[r²SCAN] MgY2Ag in P4/mmm: volume = 25.6 Å³ per atom
[rVV10] C2H8IN in C2/m, at 4.5 GPa: volume = 9.0 Å³ per atom
[AM05] ZnHg6Te7 in R3m: volume = 34.4 Å³ per atom
[PET-OMAD-S (machine-learned potential)] Ge2Sn3C3 in Pm, +1.5% uniaxial strain along [100]: volume = 17.7 Å³ per atom
[SevenNet-0 (machine-learned potential)] Ta4IrCu3 in Pmmm, +2.25% uniaxial deformation along [010]: volume = 15.4 Å³ per atom
[GGA-PBEsol] InAl2GaP3Sb in Ima2: volume = 23.5 Å³ per atom
[N12] ScPo in P63/mmc: volume = 26.9 Å³ per atom; vs experiment: volume = 26.50 Å³/atom (diffraction)
[vdW-DF2] Sr2Sc2O5 in P4/mmm, -2% uniaxial deformation along [100]: volume = 15.4 Å³ per atom
[BEEF-vdW] NbRuFeIn in F-43m, +1.5% (001) biaxial strain: volume = 15.8 Å³ per atom
[r²SCAN] CrPd9Au2 in P4/mmm: volume = 15.3 Å³ per atom
[GGA-PBEsol] Ag2SbGaSe4 in Ama2: volume = 26.9 Å³ per atom
[GGA-PBEsol] Ti2TaIr in P42/mmc: volume = 15.7 Å³ per atom
[GGA-PBEsol] Li2CdSn in Fm-3m: volume = 18.1 Å³ per atom
[r²SCAN] Cu2SiSe3 in Cc, -1.6% (010) biaxial strain: volume = 20.3 Å³ per atom
[rVV10] ScB2N3 in P-6m2: volume = 10.3 Å³ per atom
[HSE] CdS in R3m, -1.5% uniaxial strain along [1-100]: volume = 25.4 Å³ per atom; vs experiment: unstrained CdS (F-43m): volume = 24.81 Å³/atom (diffraction)
[PET-MAD-S 1.6 (machine-learned potential)] ZnAl2SnN4 in Pm, +2% (001) biaxial strain: volume = 12.2 Å³ per atom
[GGA-PBEsol] PdCo7Ge4 in P-3m1: volume = 11.5 Å³ per atom
[r²SCAN] Sr2Pt in R-3m: volume = 38.9 Å³ per atom
[SevenNet-0 (machine-learned potential)] TiNiPtAl in F-43m (remark: doubtful: it relaxed to a cell whose proportions differ from the given one's by over 8%): volume = 14.0 Å³ per atom
[LDA] rock-salt GaTe in Fm-3m: volume = 23.7 Å³ per atom; vs experiment: GaTe (C2/m): volume = 29.94 Å³/atom (diffraction)
[GGA-PBEsol] BaSrFe4O8 in P-31m (remark: not the ground state): volume = 14.9 Å³ per atom; vs experiment: volume = 14.62 Å³/atom (diffraction)
[GGA-PBEsol] Zr6PdSe2 in P-62m, at 10 GPa: volume = 18.2 Å³ per atom
[MACE-MPA-0+D3(BJ) (machine-learned potential)] POCl3 in Pmn21 (remark: doubtful: it relaxed to a cell whose proportions differ from the given one's by over 8%): volume = 28.3 Å³ per atom
[PET-OMAD-S (machine-learned potential)] Hg5STe4 in Imm2: volume = 32.5 Å³ per atom
[r²SCAN] Ti3Sn in Pm-3m: volume = 18.0 Å³ per atom
[SevenNet-l3i5 (machine-learned potential)] Cr3Rh13 in Amm2, at 8 GPa: volume = 13.5 Å³ per atom
[HISS] Fe2Ni2OsIr7 in Cmm2 (remark: doubtful): volume = 13.5 Å³ per atom
[rev-vdW-DF2] V2Pt3S4Se6 in P3m1, -0.75% biaxial strain in the (0001) plane: volume = 19.8 Å³ per atom
[PET-OMat-S (machine-learned potential)] V2Ti2O7 in C2/m: volume = 12.7 Å³ per atom
[r²SCAN] CaCoF5 in C2/m, -2% (001) biaxial strain: volume = 14.0 Å³ per atom
[HSE] Cd3Zn3SSe5 in P3m1: volume = 25.4 Å³ per atom